DFT results

* AuCaNa (space group F-43m, #216): r2SCAN meta-GGA volume 28.6 Å³/atom
* MnRb2Br6 (space group Fm-3m, #225): r2SCAN+rVV10 theoretical band gap 0.61 eV
* MoB (space group P-6m2, #187): DFT (PBE) volume 11.4 Å³/atom; vs experiment: MoB (I41/amd): volume = 10.23 Å³/atom (diffraction)
* BaAu4Ga4 (space group P4/nbm): r2SCAN meta-GGA density 10.28 g/cm³, cohesive energy 3.48 eV/atom, states at Fermi level 0.17 per eV per atom
* CrCu2Se4 (space group P-42m, #111): r2SCAN+rVV10 density 5.27 g/cm³, energy above competing phases 144 meV/atom, cohesive energy 3.55 eV/atom
* PH3F2 (space group P63/mmc, #194): r2SCAN+D4 net moment 0.00 μB/atom
* La2Ca2O2S3 (space group R-3m, #166): HSE06 hybrid DFT theoretical least direct gap 4.53 eV
* PtMg2Br2 (space group P-3m1, #164): HSE06 hybrid DFT theoretical band gap 0.00 eV
* Th2SbN2 (space group I4/mmm, #139): r2SCAN+rVV10 density 9.07 g/cm³, energy above competing phases -28 meV/atom, cohesive energy 6.79 eV/atom, states at Fermi level 0.18 per eV per atom; vs experiment: density = 9.17 g/cm³ ((Na0.25Bi0.75)2O2Cl type, X-ray density)
* InSnCl5 (space group P21): HSEsol net moment 0.00 μB/atom
* KNiCrF6 (space group F-43m): r2SCAN+U density 3.63 g/cm³, energy above competing phases 16 meV/atom
* NiFe3Sb4 (space group P63/mmc, #194): r2SCAN meta-GGA magnetisation with spins free to turn 0.00 T, lead of the lowest order, collinear or not, over parallel spins 90 meV per magnetic atom
* Li2BeF4 (space group Fd-3m): G0W0 with the Bethe-Salpeter equation (from r2SCAN) theoretical optical gap by G0W0 and the Bethe-Salpeter equation 12.78 eV, energy of the lowest direct exciton by G0W0 and the Bethe-Salpeter equation 12.78 eV, theoretical binding energy of the exciton that the optical gap counts 1.94 eV
* K2C7N10 (space group P1, #1): HSE06 hybrid DFT theoretical least direct gap 2.88 eV
* Be2LiBO4 (space group Pc, #7): HSE06 hybrid DFT theoretical least direct gap 9.29 eV
* Li2OsNbO6 (space group Pnn2): r2SCAN meta-GGA energy of formation -2.11 eV/atom